DFT results

We ran B3LYP on Ga6NPAs4 in Cm (remark: doubtful) and found that its theoretical largest energy gap near the Fermi level is 0.334 eV and its theoretical HOMO-LUMO gap is 0.334 eV. When Bi_Sn (site 3 of 5) in CdSn5O6 in P1 (1-in-15 replacement) is calculated with LDA, the theoretical largest energy gap near the Fermi level is 0.212 eV and the theoretical HOMO-LUMO gap is 0.000 eV. When neutral Cr_Ti in AgCrTiS4 in P2/m (supercell size: 28 atoms) is calculated with HSE06 (remark: doubtful: the moment doesn't fit the electron count, so bands are partly filled on this k-mesh), the theoretical largest energy gap near the Fermi level is 0.804 eV, the theoretical HOMO-LUMO gap is 0.000 eV, the net spin magnetization integrated over the cell is 14.75 μ_B and the maximum local spin moment is 3.029 μ_B. When AgGaTe2 in I-42d is calculated with HSE03, the theoretical largest energy gap near the Fermi level is 1.031 eV and the theoretical HOMO-LUMO gap is 1.031 eV. Measurements on it find a band gap of 1.32 eV (chalcopyrite, 298 K, direct). We ran HSE06 on neutral As_In (next to 3 As and 1 P) in In5Ga2P2As5 in Imm2 (supercell size: 28 atoms) and found that its theoretical largest energy gap near the Fermi level is 0.526 eV and its theoretical HOMO-LUMO gap is 0.526 eV. When Sb substituting for S in MgHgZn2S4 in I-42m (1 in 16) is calculated with r2SCAN, the theoretical largest energy gap near the Fermi level is 0.967 eV and the theoretical HOMO-LUMO gap is 0.000 eV. When neutral O_i in Ac2MnO2Se2 in P-1 (supercell size: 28 atoms) is calculated with RS-DDH, the theoretical largest energy gap near the Fermi level is 2.623 eV, the theoretical HOMO-LUMO gap is 2.623 eV, the net spin magnetization integrated over the cell is 0.000 μ_B and the maximum local spin moment is 4.197 μ_B. We ran r2SCANh on a neutral H vacancy (1-fold site) in KH3Cu2P2O8F2 in C2/m (36-atom cell) (remark: doubtful: the moment doesn't fit the electron count, so bands are partly filled on this k-mesh) and found that its theoretical largest energy gap near the Fermi level is 2.234 eV, its theoretical HOMO-LUMO gap is 0.000 eV, its net spin magnetization integrated over the cell is 4 μ_B and its maximum local spin moment is 0.834 μ_B. We ran r2SCAN50 on Cs2NaTlF6 in Fm-3m and found that its theoretical largest energy gap near the Fermi level is 9.358 eV and its theoretical HOMO-LUMO gap is 9.358 eV. We ran HSE06 on geikielite (MgTiO3) in R-3 and found that its theoretical largest energy gap near the Fermi level is 5.250 eV and its theoretical HOMO-LUMO gap is 5.250 eV. Experimentally, it has a band gap of 3.7 eV (298 K). When Si_N (next to 4 Al) in Ga2Al3N4P in I-4m2 (1-in-20 replacement) is calculated with HSE06, the theoretical largest energy gap near the Fermi level is 0.295 eV and the theoretical HOMO-LUMO gap is 0.000 eV. When neutral Pt_i in Sr2PtH4 in I4/mmm (supercell size: 35 atoms) is calculated with r2SCAN, the theoretical largest energy gap near the Fermi level is 1.385 eV and the theoretical HOMO-LUMO gap is 0.000 eV. When In2AlBAs4 in Amm2 is calculated with HSE06, the theoretical largest energy gap near the Fermi level is 0.250 eV and the theoretical HOMO-LUMO gap is 0.250 eV. When neutral V_Zn (site 2 of 3) in 6H-ZnS (supercell size: 36 atoms) is calculated with r2SCAN (remark: doubtful: the moment doesn't fit the electron count, so bands are partly filled on this k-mesh), the theoretical largest energy gap near the Fermi level is 2.355 eV and the theoretical HOMO-LUMO gap is 0.000 eV. As measured, undoped ZnS (6H, P63mc) has a band gap of 3.84 eV. When ordered Ge1.5Si1.5C4 in R3m is calculated with r2SCAN+SOC, the theoretical largest energy gap near the Fermi level is 0.600 eV and the theoretical HOMO-LUMO gap is 0.600 eV. When Hf_Zr in a sheet of ZrSe2I2 (25% Hf doping) is calculated with HSE12s, the theoretical largest energy gap near the Fermi level is 2.172 eV and the theoretical HOMO-LUMO gap is 2.172 eV. We ran HSE06 on neutral V_Zn (site 1 of 6) in Zn6SeTe5 in Pm (supercell size: 24 atoms) and found that its theoretical largest energy gap near the Fermi level is 2.222 eV and its theoretical HOMO-LUMO gap is 0.000 eV. We ran HSE06 on SnGeSi in I-4m2 and found that its theoretical largest energy gap near the Fermi level is 0.835 eV and its theoretical HOMO-LUMO gap is 0.835 eV. When Bi_Se in a sheet of ScAgP2Se6 (1-in-18 replacement) is calculated with PBEsol, the theoretical largest energy gap near the Fermi level is 0.757 eV and the theoretical HOMO-LUMO gap is 0.000 eV. When Ba2TiSnO6 in Pmm2 is calculated with TASK, the theoretical largest energy gap near the Fermi level is 3.219 eV and the theoretical HOMO-LUMO gap is 3.219 eV. We ran PBEsol on Ga_Sn in ordered CaSn0.5Ge0.5Te2 in P2/m (1-in-4 replacement) and found that its theoretical largest energy gap near the Fermi level is 0.932 eV and its theoretical HOMO-LUMO gap is 0.000 eV. We ran HSE06 on ordered In0.2Ga0.8As in I-4m2 and found that its theoretical largest energy gap near the Fermi level is 0.962 eV and its theoretical HOMO-LUMO gap is 0.962 eV. When In0.2Ga0.8As (alloy, F-43m) is measured, the band gap is 1.13 eV (film, 300 K, direct, epitaxial single crystal on (100) GaAs, n = 1e17 to 1e18 cm-3, electroreflectance). When In_Ge in GeSb4Se4 in P-3m1 (1-in-4 replacement) is calculated with HSE06, the theoretical largest energy gap near the Fermi level is 0.211 eV and the theoretical HOMO-LUMO gap is 0.000 eV. When pyrochlore Lu2Sn2O7 is calculated with HSE06, the theoretical largest energy gap near the Fermi level is 4.419 eV and the theoretical HOMO-LUMO gap is 4.419 eV. When neutral H_i in CdGa2O4 in P-42m (supercell size: 28 atoms) is calculated with r2SCAN, the theoretical largest energy gap near the Fermi level is 1.844 eV and the theoretical HOMO-LUMO gap is 0.000 eV. Experiment gives undoped CdGa2O4 (Fd-3m) a band gap of 3.5 eV (powder, diffuse reflectance). We ran HSE06 on Cu_Zr in ZrSe3 in P2_1/m (1-in-8 replacement) and found that its theoretical largest energy gap near the Fermi level is 0.693 eV and its theoretical HOMO-LUMO gap is 0.000 eV. Measurements on undoped ZrSe3 (ZrSe3 type, P21/m) find an optical gap of 1.25 eV. We ran TASK on InAl3P4 in P-4m2 and found that its theoretical largest energy gap near the Fermi level is 2.260 eV and its theoretical HOMO-LUMO gap is 2.260 eV. When Cd_Pb (3-fold site) in Pb3O4 in P4_2/mbc (1-in-12 replacement) is calculated with HSE06, the theoretical largest energy gap near the Fermi level is 2.503 eV and the theoretical HOMO-LUMO gap is 2.503 eV. In the lab, Pb3O4 (P42/mbc) shows a band gap of 2.1 eV (n-type). When ordered Cd0.625Hg0.375S in P3m1 is calculated with PBEsol, the theoretical largest energy gap near the Fermi level is 0.246 eV and the theoretical HOMO-LUMO gap is 0.246 eV. When a neutral Se-on-S antisite (site 1 of 5) in CdZn5S5Se in Cm (36-atom cell) is calculated with AM05, the theoretical largest energy gap near the Fermi level is 1.560 eV and the theoretical HOMO-LUMO gap is 1.560 eV. We ran vdW-DF-cx on La_Sr in SrMgH4 in Cmc2_1 (1-in-8 replacement) and found that its theoretical largest energy gap near the Fermi level is 2.208 eV and its theoretical HOMO-LUMO gap is 0.000 eV. When N substituting for Ge in Ba4GeTeI2 in P2/m (1 in 4) is calculated with r2SCAN+D3(BJ)+SOC, the theoretical largest energy gap near the Fermi level is 0.316 eV and the theoretical HOMO-LUMO gap is 0.000 eV.